Q: What does PET-OMat-S (machine-learned potential) give for K3RbSeTe4 (Imm2, #44) (-1.5% biaxial strain in the (001) plane)?
A: The V/N is 43 Å^3/atom.

Task: estimate the PET-OMAD-S (machine-learned potential) result for In3PAs2 (I-4m2, #119).
Answer: V/N 27 Å^3/atom

Q: What does LDA give for calcium digermanide (Cmmm, #65)?
A: The V/N is 22 Å^3/atom.

Experimentally, unstrained Si3N4 (P31c) has a volume of 10.49 Å³/atom (diffraction).
Task: estimate the PET-MAD-S 1.6+D3(BJ) (machine-learned potential) result for α-silicon nitride (+1.6% biaxial strain in the (0001) plane).
Answer: V/N 11 Å^3/atom

Experiment gives unstrained Ni2B (I4/mcm) a volume of 8.82 Å³/atom (diffraction).
Task: estimate the PET-OMAD-S (machine-learned potential) result for Ni2B (I4/mcm) (+2% biaxial strain in the (100) plane).
Answer: V/N 9 Å^3/atom

In the lab, ZrC (Fm-3m) shows a volume of 12.98 Å³/atom (298 K, diffraction).
Task: estimate the PBEsol result for rock-salt ZrC (Fm-3m).
Answer: V/N 13 Å^3/atom

Q: What does PET-OMat-S (machine-learned potential) give for Ga3SbAs2 (P3m1, #156)?
A: The V/N is 26 Å^3/atom.

Q: What does PBE give for ZrTa3Si4 (Pmm2, #25)?
A: The V/N is 17 Å^3/atom.

Task: estimate the Tersoff (force field) result for SiGe (P3m1, #156).
Answer: V/N 21 Å^3/atom

Task: estimate the PBEsol result for CuSiSb2 (P4/mmm, #123).
Answer: V/N 19 Å^3/atom

Task: estimate the PBEsol result for Al4PAs3 (Amm2, #38) (-2.4% biaxial strain in the (001) plane).
Answer: V/N 22 Å^3/atom

Q: What does PBE give for BaSrRu2O6 (Amm2, #38) (-0.5% biaxial strain in the (010) plane)?
A: The V/N is 13 Å^3/atom.

Experiment gives Ag (P63/mmc) a volume of 18.04 Å³/atom (diffraction).
Q: What does PBE give for dhcp silver (started as P63/mmc)?
A: The V/N is 18 Å^3/atom.

Q: What does r2SCAN give for Al2B3N3P2 (Cm, #8) (at 5 GPa)?
A: The V/N is 10 Å^3/atom.

Measurements on Sc (Fm-3m) find a volume of 23.41 Å³/atom (diffraction).
Task: estimate the PET-OMat-S (machine-learned potential) result for scandium (Fm-3m, #225).
Answer: V/N 25 Å^3/atom

Task: estimate the PBEsol result for MgZn3O4 (P3m1, #156).
Answer: V/N 12 Å^3/atom